DFT results

According to r²SCAN+rVV10, the (100) surface of Tl4InBr5 in I4/m (20.7 Å film) has an electron affinity χ of 3.02 eV.
At the optB88-vdW level, Mg<sub>2</sub>WRh<sub>3</sub> in #123 shows a N(E) within ~0.4 eV of E<sub>F</sub> of 0.621 states/eV per atom.
According to SCAN+rVV10, a neutral Au vacancy (next to 3 In and 6 Mg) in MgAuIn in P-62m (27-atom cell) has a N(E) within ~0.4 eV of E<sub>F</sub> of 0.310 states/eV per atom.
At the rMS-RPBEl level, the Mg<sub>2</sub>RuIn (0001) surface in #194 (4.2 Å slab) shows a surface energy of 0.99 J/m².
At the PET-OMAD-S (machine-learned potential) level, the (110) surface of YScRhPt in P4mm (4.7 Å film) shows a surface energy of 1.16 J/m².
According to DFT (PBEsol), Y<sub>5</sub>ScP<sub>2</sub>As<sub>3</sub>Sb in #8 has a bulk modulus B of 82 GPa.
At the LAK level, Mg<sub>2</sub>HgS<sub>3</sub> in #43 (remark: doubtful: it includes the strain energy of another functional's geometry) shows a ΔH<sub>f</sub> of -1.15 eV/atom.
At the DFT (PBEsol) level, the (11-20) surface of rock-salt SnTe in Fm-3m (4.4 Å film) shows an ionization energy of 4.43 eV.
At the DFT (PBEsol) level, the (110) surface of MgZnTe2 in I-42d (15.5 Å film) shows a surface energy of 0.35 J/m².
According to DFT (PBEsol), YScAlInN<sub>4</sub> in #8 has an aggregate compressional wave velocity V<sub>P</sub> of 7.686 km/s, an aggregate shear-wave velocity V<sub>S</sub> of 4.482 km/s and a Debye temperature Θ<sub>D</sub> from the average sound velocity of 653.4 K.
According to r²SCAN+D3(BJ)-ATM, sulfur-site chlorine (Cl<sub>S</sub>) (site 4 of 5) in Cd<sub>2</sub>Zn<sub>5</sub>S<sub>5</sub>Se<sub>2</sub> in #160 (1/15 substitution) has a substitution energy E<sub>sub</sub> of 1.18 eV.
At the r2SCAN meta-GGA level, InCoF<sub>6</sub> in #148 shows a largest atomic spin magnetic moment of 3.215 μ_B.
According to HSE06 hybrid DFT, P substituting for Te (site 1 of 4) in Cd3STe2 in P1 (1 in 8) has a computed largest gap near E<sub>F</sub> of 0.984 eV and a computed energy of the lowest unoccupied state relative to the highest occupied state of 0.000 eV.
At the DFT (PBEsol) level, Ti<sub>3</sub>Co<sub>4</sub>Zn in #12 shows an a-axis lattice constant of 7.108 Å, a unit-cell edge length b of 4.102 Å, a lattice parameter c of 7.127 Å, a calculated density of 7.537 g/cc, a nearest-neighbor distance averaged over all atoms of 2.468 Å and an average distance d<sub>avg</sub> from Co to the 8 nearest atoms of 2.518 Å.
At the DFT (PBEsol) level, La<sub>5</sub>YBi<sub>2</sub>Te<sub>4</sub> in #5 shows an aggregate compressional wave velocity V<sub>P</sub> of 3.657 km/s, an aggregate shear-wave velocity V<sub>S</sub> of 1.966 km/s and a Debye temperature Θ<sub>D</sub> from the average sound velocity of 204.3 K.
According to HSE06 hybrid DFT, TiTa<sub>2</sub>Ge<sub>2</sub> in #127 has a N(E) within ~0.2 eV of E<sub>F</sub> of 0.228 states/eV per atom.
According to rVV10, a 2D sheet of Ag<sub>2</sub>MoBr<sub>6</sub> in #148 (1L) has a magnetic moment per atom of 0.22 μB/atom.
At the HSE06 hybrid DFT level, Cu substituting for Hf (6-fold site) in Hf3Si2 in P4/mbm (1 in 18) shows a substitution energy E<sub>sub</sub> of 3.03 eV.
At the SevenNet-l3i5 (machine-learned potential) level, MgYCo<sub>3</sub>Cu in #160 shows an aggregate shear-wave velocity V<sub>S</sub> of 2.530 km/s and a Debye temperature Θ<sub>D</sub> from the average sound velocity of 345.5 K.
At the r²SCAN+D3(BJ) level, SrCeN<sub>2</sub> in #166 shows a V/N of 16.9 Å^3/atom. Measurements on it find a volume of 17.00 Å³/atom (diffraction).
At the r2SCAN meta-GGA level, Ba<sub>3</sub>ScTi<sub>2</sub>O<sub>9</sub> in #164 shows a V/N of 13.4 Å^3/atom.
According to HSE06 hybrid DFT, the Rb<sub>2</sub>NbO<sub>3</sub>F (100) surface in #107 (6.0 Å slab) has a nearest-neighbor distance averaged over all atoms of 2.157 Å, a height difference between the highest and lowest nuclei in the film of 6.944 Å and a minimum nearest-neighbour distance of 1.745 Å.
According to r2SCAN meta-GGA, selenium-site phosphorus (P<sub>Se</sub>) in Ag<sub>3</sub>TeSe<sub>3</sub>Br in #160 (1/12 substitution) has a computed energy of the lowest unoccupied state relative to the highest occupied state of 0.240 eV.
At the DFT (PBEsol) level, La substituting for Ba in BaSrCa2Cu in P2/m (1 in 6) shows a N(E) within ~0.4 eV of E<sub>F</sub> of 1.097 states/eV per atom.
According to PET-OMat-S+D3(BJ) (machine-learned potential), SrCa<sub>3</sub>SiGe in #6 has a ΔH<sub>f</sub> of -0.57 eV/atom.
According to DFT (PBEsol), the (110) surface of lithium aluminum selenide (LiAlSe2) in I-42d, #122 (8.3 Å film) has an electron affinity χ of 3.34 eV.
At the DFT (PBEsol) level, bromine-site sulfur (S<sub>Br</sub>) in FrMnBr<sub>3</sub> in #194 (1/18 substitution) (remark: not the ground state) shows a computed largest gap near E<sub>F</sub> of 0.246 eV and a computed energy of the lowest unoccupied state relative to the highest occupied state of 0.190 eV.
According to DFT (PBEsol), a (010)-oriented surface of RbK2SnSb3 (rubidium potassium tin antimonide) in No. 8 (4.3 Å film) has an electron affinity χ of 2.87 eV.
According to HSE06 hybrid DFT, the TiPtPdAu (100) surface in #119 (3.9 Å slab) has a N(E) within ~0.2 eV of E<sub>F</sub> of 0.715 states/eV per atom.
According to WC, the WAlO<sub>4</sub> (100) surface in #65 (9.5 Å slab) (remark: doubtful: it includes the strain energy of another functional's geometry) has a surface energy of 2.77 J/m².
According to PBEsol+D3(BJ), In3Se4 in P-43m has a ν<sub>VRH</sub> of 0.401.
At the vdW-DF-C09 level, Zn3CdTa2N6 in C2 (remark: doubtful: it includes the strain energy of another functional's geometry) shows an alloy formation enthalpy from the C2/m parent compounds Cd<sub>2</sub>TaN<sub>3</sub> and Zn<sub>2</sub>TaN<sub>3</sub> of -8.765 meV atom⁻¹.